DFT results

| Crystal | Space group | Case | Theory | Remark | Volume [A^3/atom] | observed |
|---|---|---|---|---|---|---|
| HfSiN2O | Cm | - | DFT-PBE | - | 14.5 | - |
| TaVO5 | P2/m | at 5 GPa | MACE-MPA-0 (machine-learned potential) | - | 12.5 | TaVO5 (Pnma) at ambient pressure: volume 16.19 Å³/atom (diffraction) |
| NaNbS2 | P63/mmc | biaxial ε∥ = +3%, (11-20) plane | CHGNet 0.3.0 (machine-learned potential) | - | 18.8 | unstrained NaNbS2 (P63/mmc): volume 17.81 Å³/atom (diffraction) |
| Na2Zn2SiSe | P4mm | biaxial ε∥ = +1.5%, (001) plane | PET-OMAD-S (machine-learned potential) | - | 20.8 | - |
| Pd2Au | Cmcm | pressurized to 8 GPa | PET-OMat-S (machine-learned potential) | - | 15.4 | - |
| HfZr2TiS8 | P-4m2 | - | MACE-MPA-0 (machine-learned potential) | - | 20.1 | - |
| InAlN2 | Cm | biaxial ε∥ = +2.4%, (100) plane | PET-OMAD-S (machine-learned potential) | - | 13.2 | - |
| PbCl2 | P3m1 | - | DFT (LDA) | - | 28.3 | PbCl2 (Pnma): volume 25.91 Å³/atom (diffraction) |
| SnSi4C | Cm | biaxial ε∥ = -0.75%, (010) plane | DFT-PBE | - | 19.8 | - |
| Zr6GaSn | P-6m2 | -1% biaxial strain in the (0001) plane | PET-OMat-S (machine-learned potential) | - | 21.3 | - |
| Sn5Ge11 | P3m1 | pressurized to 2 GPa | DFT-r2SCAN | - | 25.7 | - |
| GeSi5N8 | Pm | biaxial ε∥ = +1.5%, (001) plane | DFT-PBEsol | - | 11.0 | - |
| HfZrGe2O8 | Cm | - | DFT-PBEsol | - | 12.7 | - |
| GeZrO3 | Amm2 | pressurized to 1.5 GPa | MACE-MPA-0 (machine-learned potential) | - | 14.6 | - |
| InB2AlN4 | P3m1 | - | PW91 | - | 9.5 | - |
| ScV2N2Cl | P-6m2 | - | AM05 | - | 11.9 | - |
| CuAu-I-type MnPd | - | - | DFT-PBEsol | not the ground state | 14.5 | volume 14.84 Å³/atom (diffraction) |
| AsRuO3 | R3m | biaxial ε∥ = -0.8%, (0001) plane | PET-MAD-S 1.6 (machine-learned potential) | - | 13.3 | - |
| CoPd2Pt | P2/m | - | PET-OMat-S (machine-learned potential) | - | 14.5 | - |
| PbGe | F-43m | pressurized to 4 GPa | DFT-r2SCAN | - | 29.5 | - |
| NbTi2TaC4 | Pmmm | pressurized to 16 GPa | DFT-PBEsol | - | 10.2 | - |
| Li6CTe | P-6m2 | - | PET-OMat-S (machine-learned potential) | - | 15.5 | - |
| GeMn2O4 | Fd-3m | - | DFT-PBE | not the ground state | 11.5 | - |
| spinel MnNi2O4 | - | - | DFT-PBE | not the ground state; doubtful: the cells may be in different spin or electronic states, so their differences needn't come from the stated change | 10.3 | - |
| HfZrVO6 | P3m1 | - | DFT-PBEsol | - | 10.0 | - |
| PdPtSi2 | Pmn21 | +2% biaxial strain in the (001) plane | DFT-r2SCAN | - | 15.3 | - |
| Mo3ReS5Se3 | P3m1 | - | PBE+D3(BJ) | - | 18.1 | - |
| defect chalcopyrite HgGa2Se4 | I-4 | biaxial ε∥ = +1%, (001) plane | DFT-PBEsol | - | 25.7 | - |
| Ga2NAs | P3m1 | - | DFT-PBEsol | - | 16.6 | - |
| MgCd2ZnS4 | Pm | +2.4% biaxial strain in the (001) plane | r²SCAN+D4 | - | 23.5 | - |
| InGa7PAs7 | Cm | biaxial ε∥ = +3%, (001) plane | DFT-PBE | - | 25.1 | - |
| SrHfI2 | P-3m1 | - | DFT-PBEsol | - | 27.9 | - |